DFT results

RPBE run on CoNiAl2 (P4/mmm), (110) surface, 6.0 Å film finished: computed energy gap = 0.0 eV
SevenNet-0 (machine-learned potential) run on monoclinic InGaScAlO6 (Cm) finished: Voigt–Reuss–Hill shear modulus = 58.67 GPa, Young's modulus (Voigt–Reuss–Hill average) = 154.4 GPa, highest phonon frequency at q = 0 for the cell used in the calculation = 729.3 1/cm, E_mix (ref. InGaAl2O6 and InGaSc2O6, both Cm) = -46.33 meV atom⁻¹, Hill-averaged Poisson ratio = 0.315, speed of sound (longitudinal, polycrystalline) = 6.736 km/s
GGA-PBEsol run on CoNi3B2 (Fmm2), Cu substituting for Ni (next to 4 B, 3 Co and 8 Ni), 8.33% Cu (remark: doubtful) finished: total spin magnetic moment of the cell = 0.921 μB
r2SCAN+rVV10 run on antifluorite Rb2Se (Fm-3m), (111) surface, 13.8 Å film finished: E_vac − E_CBM = 1.1 eV
GGA-PBEsol run on trigonal Ge3SSeTe(11-20) (P3m1), 9.9 Å thick film (remark: doubtful: the cells may differ in a second way, such as a distortion that only some of them made, so their differences needn't come from the stated change) finished: surface energy = 0.4 J/m²
r²SCAN run on monoclinic LaY3Ta2Nb2O16 (C2) finished: avg. distance from La to its 8 NNs = 2.463 Å, avg. distance from Y to its 8 NNs = 2.375 Å
GGA-PBEsol run on rhombohedral Pb2CGe(11-20) (R3m), 8.2 Å thick film (remark: doubtful: it includes the strain energy of another functional's geometry) finished: surface energy = 0.0 J/m²
GGA-PBE run on cubic ordered GaAs0.25P0.75 (P-43m), neutral vacant Ga site (Va_Ga), 32-atom simulation cell, with respect to the elemental phases finished: E_f = 4.0 eV
HSE run on orthorhombic calcium magnesium silicide CaMgSi(001) (Pnma), 12.4 Å thick film (remark: doubtful: the step to a band edge, which was taken from another method's bands, may not hold here) finished: computed direct band gap = 0.554 eV; vs lab value: bulk CaMgSi (Pnma): band gap 0.26 eV (photoemission)
GGA-PBEsol run on trigonal ordered Sn0.5Si0.5C (P3m1), neutral antisite Sn on the Si sublattice (Sn_Si) (site 1 of 2), periodic cell with 32 atoms finished: computed largest gap near E_F = 1.134 eV, computed energy separation between the highest filled and lowest empty states = 1.134 eV
PET-MAD-S 1.6 (machine-learned potential) run on trigonal AlB2As2P (P3m1), neutral antisite B on the Al sublattice (B_Al) (site 2 of 2), 48-atom simulation cell, with respect to the elemental phases finished: E_f = 0.6 eV
DFT-LDA run on BeGeAs2 (R3m), Te substituting for As (next to 1 Be and 3 Ge), 1 in 14 finished: DOS within ~0.4 eV of E_F = 0.123 states/eV per atom
rev-vdW-DF2 run on monoclinic AlIn5P2As3Sb (Cm) (remark: doubtful: it includes the strain energy of another functional's geometry) finished: E_mix (ref. In6P2As3Sb and Al6P2As3Sb, both Cm) = 13.85 meV atom⁻¹
rev-vdW-DF2 run on romarchite (SnO) finished: V/N = 18 Å3/atom; vs lab value: volume 17.46 Å³/atom (diffraction)
PBE+D3(BJ) run on Se (P3121), neutral O interstitial, 27-atom cell finished: computed largest gap near E_F = 0.447 eV, computed energy separation between the highest filled and lowest empty states = 0.447 eV; vs lab value: undoped Se (P3121): band gap 1.86 eV
GGA-PBE run on cubic Pd(111) (Fm-3m), 6.8 Å thick film finished: surface energy = 1.3 J/m²; vs lab value: Pd (fcc, Fm-3m): mean surface energy 2.1 J/m²